First-principles data

Within PET-OMAD-S (machine-learned potential), TlBiTeSe [C2/m] is found to have a shear sound speed (polycrystalline) of 1.437 km/s and an elastic Debye temperature θD of 152.1 K. Within DFT (PBEsol), Na3LiF4 [Pm-3m] (remark: doubtful: the cell and its end members may not have kept one structure) is found to have a ΔH_mix relative to LiF (Fm-3m) and NaF (Fm-3m) of 51.74 meV/atom. In experiments on unstrained GaAs (F-43m), the volume is 22.59 Å³/atom (diffraction). zinc-blende gallium(III) arsenide ((111) plane strained biaxially by +3%) was studied in GFN1-xTB (tight binding), where its atomic volume equals 25 Å3/atom. Within DFT (PBEsol), W2Ta [I4/mmm] (on the lattice of W2Mo) is found to have a lowest zone-center optical phonon frequency (negative if imaginary) of 174.1 cm⁻¹, an ab-plane electron-phonon resistivity at room temperature of 2.795 micro-ohm cm, an e-ph resistivity at room temperature (I ∥ c) of 3.248 micro-ohm cm, an electron-phonon coupling parameter of 0.147 and an electronic mean free path at room temperature of 32.94 nm. B1 strontium selenide (-0.75% [001] uniaxial strain) was studied in WC, where its directional harmonic mean hole mass ⟨1/mh*⟩⁻¹ equals 0.402 m₀. chernovite (yttrium arsenate) was studied in DFT (PBE), where its theoretical lowest direct bandgap equals 3.648 eV. When unstrained AlAs (F-43m) is measured, the smallest direct gap is 2.9 eV (300 K). Within GW (G0W0@PBE), cubic aluminum arsenide ((111) plane strained biaxially by +1.6%) is found to have a theoretical lowest direct bandgap of 2.576 eV. HfTiC2 [P4/mmm] was studied in DFT (PBE), where its atomic volume equals 12 Å3/atom. Within DFT (PBEsol), kotulskite (palladium monotelluride) (-2.4% [0001] uniaxial strain) is found to have a DOS within ~0.2 eV of EF of 0.497 states/eV per atom, a mean Fermi velocity ⟨vF⟩ of 6.138 10⁵ m/s, a direction-averaged Drude plasma frequency of 6.218 eV, an in-plane Drude plasma frequency of 5.728 eV, an unscreened plasma frequency along c of 7.098 eV and a (ρλ)_avg over directions of 9.276 10⁻¹⁶ Ω m². GaAl3Sb2As2 [P-4m2] was studied in PET-OMat-S (machine-learned potential), where its heat of formation equals -0.3 eV atom⁻¹. As measured, unstrained BAs (zinc blende, F-43m) has a = 4.777 Å (single crystal, 300 K, single-crystal XRD). As measured, unstrained BAs (zincblende, F-43m) has a density of 5.22 g/cm³ (300 K). zinc-blende boron arsenide (+1.5% [111] uniaxial strain) was studied in DFT (PBEsol), where its a-axis length equals 4.788 Å, its mass per unit volume equals 5.189 g cm⁻³, its average nearest-neighbor distance equals 2.068 Å, its shortest B nearest-neighbour distance equals 2.068 Å, its longest B bond length in the first coordination shell equals 2.088 Å and its strain averaged over the two transverse directions equals -0.145 %. CaGaO [P4/nmm] (on the lattice of CaGaN) was studied in DFT (LDA), where its DOS within ~0.2 eV of EF equals 0.262 states/eV per atom. RbO3Br [R3m] ((0001) plane strained biaxially by -1%) was studied in BLYP (remark: doubtful: it relaxed to a cell whose proportions differ from the given one's by over 8%), where its strain energy equals 0.438 meV/atom and its average in-plane stress (tensile positive) equals -0.339 GPa. fergusonite lanthanum niobate was studied in DFT (PBEsol), where its elastic Debye temperature θD equals 421.1 K. otavite (CdCO3) [R-3c] (+1.5% uniaxial strain along [0001]) was studied in optB88-vdW, where its theoretical lowest direct bandgap equals 3.674 eV. Within DFT (r2SCAN), SrAl2Si2 [P-3m1] is found to have an atomic volume of 23 Å3/atom. Within DFT (LDA), CsCl-type PdMg [Pm-3m] (remark: doubtful) is found to have a mean Fermi velocity ⟨vF⟩ of 6.487 10⁵ m/s. Within DFT (r2SCAN), GaAl2NP2 [P3m1] ((0001) plane strained biaxially by -2.25%) is found to have an ε⊥ (normal to the (0001) plane) of 1.026 %. MgGeN2 [R3m] was studied in r2SCAN+rVV10 (remark: doubtful), where its directional harmonic mean hole mass ⟨1/mh*⟩⁻¹ equals 0.548 m₀. Measurements on MgCNi3 (Pm-3m) find a band gap of 0 eV (perovskite, a metal, no gap). MgCNi3 [Pm-3m] was studied in revTPSS, where its theoretical energy gap equals 0.0 eV. InGaN2 [P-4m2] (uniaxial strain ∥ [001]: +2.4%, transverse dimensions constant) was studied in PW91, where its strain energy equals 4.759 meV/atom and its uniaxial stress σ (positive in tension) equals 4.818 GPa. As measured, Cd2ZnSe3 (alloy, P63mc) has a thermal conductivity of 2.449 W/(m K) (295 K, photopyroelectric diffusivity and effusivity). Within PET-OMAD-S+D3(BJ) (machine-learned potential), Cd2ZnSe3 [I-4m2] is found to have an isotropic average of the lattice thermal conductivity tensor at room temperature of 4.769 W/m-K, a κ_lat ⊥ c at room temperature of 5.160 W/m-K and an average lattice thermal conductivity of the isotopically pure crystal at room temperature of 4.863 W/m-K. Within DFT (PBEsol), Nb3Al5 [P4/mmm] (remark: doubtful) is found to have an electron-phonon coupling parameter of 0.725. B2AsSb [P-4m2] (+3.6% biaxial strain in the (001) plane) was studied in HSE06@PBE, where its theoretical energy gap equals 0.8 eV. Within hybrid DFT (HSE06), Mg8SiGe3 [Pm-3m] (remark: doubtful: it includes the strain energy of another functional's geometry) is found to have a ΔH_mix relative to Mg2Si (Fm-3m) and Mg2Ge (Fm-3m) of 0.041 meV/atom. InAlNSb [R3m] was studied in vdW-DF-cx (remark: doubtful), where its mean Fermi velocity ⟨vF⟩ equals 4.297 10⁵ m/s. When MgO (Fm-3m) is measured, the band gap is 7.77 eV. Within DFT (PBE), MgO [Fm-3m] is found to have a theoretical energy gap of 4.7 eV. NbW [Pm-3m] was studied in DFT (PBEsol), where its DOS within ~0.2 eV of EF equals 0.578 states/eV per atom, its mean Fermi velocity ⟨vF⟩ equals 8.311 10⁵ m/s, its direction-averaged Drude plasma frequency equals 8.364 eV and its (ρλ)_avg over directions equals 6.644 10⁻¹⁶ Ω m². GaAl2BN4 [I-42m] (+1.6% biaxial strain in the (100) plane, other dimensions held) was studied in PET-MAD-S 1.6+D3(BJ) (machine-learned potential), where its strain energy equals 7.618 meV/atom and its average in-plane stress (tensile positive) equals 7.905 GPa. In experiments on TiSi2 (Fddd) at ambient pressure, the bulk modulus is 148.9 GPa (single crystal, Hill average of Nakamura's measured elastic constants). C54-titanium disilicide (12 GPa) was studied in PET-OMAD-S (machine-learned potential), where its bulk modulus equals 192 GPa. gamma-titanium aluminide was studied in DFT (PBEsol), where its DOS within ~0.2 eV of EF equals 0.907 states/eV per atom, its mean Fermi velocity ⟨vF⟩ equals 3.679 10⁵ m/s, its direction-averaged Drude plasma frequency equals 4.914 eV, its in-plane Drude plasma frequency equals 5.083 eV, its unscreened plasma frequency along c equals 4.559 eV and its (ρλ)_avg over directions equals 8.675 10⁻¹⁶ Ω m². Within DFT (LDA), GaAl2PN2 [P3m1] is found to have a DOS within ~0.2 eV of EF of 0.095 states/eV per atom.